We ran DFT (r2SCAN) on RbTlCaF4 in I4mm and found that its atomic volume is 19.4 Å^3/atom.
When Ir3RuHf4 in I4/mmm is calculated with DFT (r2SCAN), the atomic volume is 17.4 Å^3/atom.
We ran r²SCAN+U on VPaRbO4 in Imma and found that its atomic volume is 16.5 Å^3/atom.
When Zr4P3S in R-3m is calculated with DFT (r2SCAN), the atomic volume is 18.6 Å^3/atom.
When K2AuInCl6 in P1 is calculated with r²SCAN+rVV10, the atomic volume is 27.6 Å^3/atom.
When ZnTi5 in Cmmm is calculated with DFT (r2SCAN), the atomic volume is 16.7 Å^3/atom.
When GaHf2C in R3m is calculated with DFT (r2SCAN), the atomic volume is 16.3 Å^3/atom.
When RhPoAt in C2/m is calculated with r²SCAN+rVV10, the atomic volume is 29.8 Å^3/atom.
We ran DFT (r2SCAN) on Au2SnAs in R-3m and found that its atomic volume is 21.2 Å^3/atom.
When BaYF5 in C2/c is calculated with DFT (r2SCAN), the atomic volume is 21.3 Å^3/atom.
We ran DFT (r2SCAN) on IrMgY4 in F-43m and found that its atomic volume is 27.3 Å^3/atom.
When Li5Co3O8 in C2/m is calculated with r²SCAN+U, the atomic volume is 7.9 Å^3/atom.
We ran DFT (r2SCAN) on Hf2Mo4Ga3C3 in C2/c and found that its atomic volume is 14.0 Å^3/atom.
We ran DFT (r2SCAN) on Ca3OSe2 in C2/c and found that its atomic volume is 23.4 Å^3/atom.
We ran r²SCAN+rVV10 on PbBaNa2Br6 in R3 and found that its atomic volume is 33.5 Å^3/atom.
When DyNd2Tl3Te6 in C2/m is calculated with r²SCAN+rVV10, the atomic volume is 35.2 Å^3/atom.
When O2AuF6 in P-1 is calculated with r²SCAN+rVV10, the atomic volume is 12.6 Å^3/atom. Experiment gives O2AuF6 (P-1) a volume of 13.27 Å³/atom (diffraction).
When Zr2InS in R3m is calculated with DFT (r2SCAN), the atomic volume is 20.8 Å^3/atom.
When Rb2LiBP2 in C2/m is calculated with r²SCAN+rVV10, the atomic volume is 26.3 Å^3/atom.
When DyPr2Tl3Te6 in C2/m is calculated with r²SCAN+rVV10, the atomic volume is 35.5 Å^3/atom.
We ran DFT (r2SCAN) on U3RhCs2O12 in R-3m and found that its atomic volume is 17.9 Å^3/atom.
We ran DFT (r2SCAN) on MnMg2CaSe4 in I4/mmm and found that its atomic volume is 21.9 Å^3/atom.
We ran DFT (r2SCAN) on Al2Co9Y in P4/mbm and found that its atomic volume is 12.7 Å^3/atom.
When Pd4CaBa2Sb3 in P-4m2 is calculated with r²SCAN+rVV10, the atomic volume is 24.6 Å^3/atom.